Calculated properties

crystal; space group; system; functional; volume [Å^3/atom]; lab value
lead; Im-3m; -; MACE-MPA-0 (machine-learned potential); 31.5; Pb (Fm-3m): volume 30.33 Å³/atom (diffraction)
LiFeO2; R-3m; -; MACE-MPA-0 (machine-learned potential); 9.8; -
RuPdIrSi6; P3m1; -; RPBE; 15.9; -
ZrCo6Si2Ge4; P-6m2; -; optB88-vdW; 13.0; -
CaH12O6Br2; P321; uniaxial strain ε = +1% along [0001]; vdW-DF-cx; 10.2; unstrained CaH12O6Br2 (P321): volume 11.04 Å³/atom (diffraction)
IrCo3Si4; R3; uniaxial strain ε = -1% along [0001]; GFN1-xTB (tight binding); 12.3; -
Hf4ZrC5; I4/mmm; -0.75% biaxial strain in the (001) plane; PET-OMat-S (machine-learned potential); 12.5; -
Ti6AlSiC4; P-6m2; +1% uniaxial strain along [1-100]; GGA-PBE; 12.5; -
AuCu2AsSe4; P-42m; -; PET-MAD-S 1.6 (machine-learned potential); 22.9; -
Mg5ZnO6; P31m; -; GGA-PBE; 12.2; -
Cd5MgSe6; P-3m1; -; SevenNet-l3i5 (machine-learned potential); 23.3; -
SrFeO2; P4/mmm; -; SevenNet-l3i5 (machine-learned potential); 14.4; volume 13.84 Å³/atom (diffraction)
B2 CaCd; Pm-3m; -; LDA; 24.8; -
cinnabar-type cadmium telluride; -; -; LDA+U+SOC; 29.3; CdTe (F-43m): volume 34.01 Å³/atom (diffraction)
Tl2PbSnF6; P4/mmm; -; r²SCAN; 21.0; -
PZO; I4/m; -; r²SCAN+rVV10; 16.8; PbZrO3 (Pbam): volume 14.25 Å³/atom (300 K, diffraction)